crystal  space group  theory  V/N [A^3/atom]  experiment
AlB3N2P2  Cm  rev-vdW-DF2  12.3  -
ZrInAgTe3  P2_1/m  r²SCAN  30.1  -
Ba4N2FBr  C2/m  HSE06  26.0  -
rock-salt LuSe  Fm-3m  PBEsol  21.4  volume = 21.67 Å³/atom (diffraction)
BaLaGe2  Cmcm  r²SCAN  30.3  -
MgCdTe2  Pmc21  r2SCAN+D4  34.1  -
SrZn2P2  P-3m1  MACE-MPA-0 (machine-learned potential)  21.0  -
Ca3SrGe2O8  Amm2  r²SCAN  12.1  -